Calculated properties

We ran DFT-PBEsol on CsRbLiInCl6 (No. 216) and found that its m<sub>e</sub>* is 0.48 m0.
When Sn<sub>5</sub>CdO<sub>6</sub> (No. 6) is calculated with DFT (LDA), the m<sub>e</sub>* is 0.52 m0.
We ran MACE-MPA-0 (machine-learned potential) on AlLu<sub>2</sub>Mg (No. 225) and found that its B<sub>0</sub> is 57 GPa.
When NiPtSi (No. 194) (at a pressure of 10 GPa) is calculated with DFT-PBEsol, the electronic DOS g(E<sub>F</sub>) is 0.516 states/eV per atom.
We ran DFT-PBEsol on Ti<sub>2</sub>ZrHf<sub>3</sub>N<sub>6</sub> (No. 12) and found that its ΔE<sub>f</sub> is -1.94 eV/atom.
When AlB2-type ScB<sub>2</sub> (No. 191) is calculated with rev-vdW-DF2, the V/N is 9.9 Å^3/atom. In experiments on ScB2 (P6/mmm), the volume is 10.08 Å³/atom (diffraction).
We ran DFT-PBEsol on FeCuSe<sub>2</sub> (No. 111) ((001) biaxial strain, ε = +1.5%) and found that its density of states N(E) averaged over approximately E<sub>F</sub> ± 0.4 eV is 0.401 states/eV per atom, its largest single-site spin moment (m<sub>max</sub>) is 2.841 μ_B, its total energy per atom referenced to zero strain is 1.941 meV/atom and its mean in-plane stress σ<sub>∥</sub> (positive = tensile) is 1.094 GPa.
We ran DFT-PBE on GaInSc<sub>2</sub>O<sub>6</sub> (No. 146) (-2.25% (0001) biaxial strain, out-of-plane dimension fixed) (remark: doubtful) and found that its hole conductivity effective mass (directional harmonic mean) is 2.034 m0.
We ran MACE-MPA-0 (machine-learned potential) on Si3GeN4SeO (P1) (P1 order with 38% unlike pairs) and found that its V/N is 13.5 Å^3/atom.
When a 2D form of Ti<sub>2</sub>ZrS<sub>6</sub> is calculated with r2SCAN+rVV10, the ionisation energy is 6.20 eV.
When Co<sub>3</sub>Mn (No. 123) is calculated with r2SCAN+rVV10, the total magnetic moment per atom is 2.23 Bohr magnetons per atom. In the lab, Co0.75Mn0.25 (alloy, Fm-3m) shows a saturation moment per atom of 0.5 μB (magnetisation).
We ran DFT-PBEsol on WSnO<sub>5</sub> (No. 31) ((010) biaxial strain, ε = -3%) and found that its V/N is 13.4 Å^3/atom.